Computed values

(10-10) MgIr2 surface in P63/mmc, 8.9 Å film by r2SCAN+SOC => density of states within about 0.2 eV of the Fermi level 0.748 states/eV per atom
TaP in I41md, Nb substituting for Ta, 25% Nb by B3PW91 (remark: doubtful) => calculated widest gap near the Fermi level 0.390 eV, calculated gap between filled and empty levels 0.390 eV; vs observed: undoped TaP (I41md): band gap = 0 eV (metallic, no gap)
(001) BaPdGa surface in P213, 10.2 Å film by PBEsol => density of states within about 0.2 eV of the Fermi level 0.627 states/eV per atom
HfZr3Mo2Ge4 in Amm2 by optB86b-vdW (remark: doubtful: it includes the strain energy of another functional's geometry) => energy of mixing from Hf2MoGe2 and Zr2MoGe2 in the P4/mbm structure -0.141 meV/atom
In4PAs2Sb in P-42m, neutral As-on-Sb antisite, 32-atom cell, from the pure elements by HSE06 (remark: doubtful: it includes the strain energy of another functional's geometry) => defect formation energy -0.45 eV
ScInGa2O6 in Cm, V_Ga^× center (4-fold site), 30-atom cell by GAM => net spin moment of the cell 3 μB, largest spin moment on one atom 0.737 μB
MgSiPAs in Cc by LDA => mean electron mass 0.35 m_e
SnPb5SeTe2S3 in Pm by HSE06 => energy of mixing from SnPb5SeTe5 and SnPb5SeS5 in the Pm structure 38.59 meV/atom